1. Sc$_{2}$Ca$_{3}$O$_{6}$ (I4/mmm): DFT (PBEsol) atomic volume 13.5 A^3/atom
2. MoBr$_{3}$ (molybdenum tribromide) (R$\bar{3}$c): PBE0 (remark: not the ground state) atomic volume 27.1 A^3/atom [lab value: MoBr3 (Pmmn): volume 28.53 Å³/atom (diffraction)]
3. B3 calcium selenide: r2SCANh calculated bandgap 4.21 eV [lab value: CaSe (NaCl type, Fm-3m): band gap 3.85 eV (single crystal, 2 K, indirect, X conduction band to Γ valence band)]
4. HgCd$_{3}$Te$_{4}$ (R3m), +0.75% uniaxial strain parallel to [1$\bar{1}$00]: DFT (r2SCAN) lowest Γ-point phonon frequency excluding acoustic modes (imaginary reported as negative) 19.56 cm⁻¹
5. LiNbO3-type ZnSnO3 (R3c), +3% biaxial strain in the (11-20) plane: r2SCAN+D3(BJ)-ATM lowest Γ-point phonon frequency excluding acoustic modes (imaginary reported as negative) 97.11 cm⁻¹, ε$_{∞}$ (isotropic average) 4.436, n$_{∞}$ (orientational average) 2.106
6. Mn3Pb (P63/mmc): DFT (r2SCAN) net magnetization 3.00 μB/atom
7. Cr$_{3}$Si (trichromium silicide) (Fm$\bar{3}$m), -1.6% uniaxial strain parallel to [001]: r2SCAN-L (remark: doubtful) mean density of states in a window of roughly ±0.2 eV centred on E$_{F}$ 0.495 states/eV per atom, mean carrier speed at the Fermi energy 2.808 10⁵ m/s, degree of spin polarisation around E$_{F}$ -80.76 %, largest single-site spin moment (m$_{max}$) 1.621 Bohr magnetons, energy relative to the unstrained structure 2.062 meV per atom, axial stress under uniaxial loading (tensile positive) -3.865 GPa
8. Cd$_{3}$BeS$_{2}$Te$_{2}$ (R3m): DFT (r2SCAN) lowest Γ-point phonon frequency excluding acoustic modes (imaginary reported as negative) 23.80 cm⁻¹
9. AlPd (Pmmn): DFT (r2SCAN) mean density of states in a window of roughly ±0.2 eV centred on E$_{F}$ 0.425 states/eV per atom, mean carrier speed at the Fermi energy 7.158 10⁵ m/s
10. BeOsGe (I4mm): DFT-LDA atomic volume 11.8 A^3/atom
11. AlAuZr (P6$_{3}$mc): r2SCAN-L calculated bandgap 0.00 eV
12. AlCuMo$_{2}$ (P4/mmm): DFT (r2SCAN) crystal density 8.153 g/cm3, nearest-neighbor distance averaged over all atoms 2.610 Å, unit-cell parameter a 3.692 Å, length of lattice vector c 4.221 Å, average distance from the Mo site to its 12 nearest neighbors 2.739 Å
13. PtNiCu$_{2}$ (P4/mmm): DFT-LDA E$_{form}$ -0.06 eV/atom
14. CuPtZr$_{6}$ (Pm$\bar{3}$): DFT (r2SCAN) (remark: doubtful) e-ph coupling constant 1.387, electron MFP at room temperature 1.237 nm
15. BeZnGe2N4 (I-4): revPBE0 atomic volume 10.3 A^3/atom
16. Al$_{5}$N$_{2}$As$_{3}$ (R3m): DFT-LDA (remark: doubtful: it includes the strain energy of another functional's geometry) E$_{form}$ -0.54 eV/atom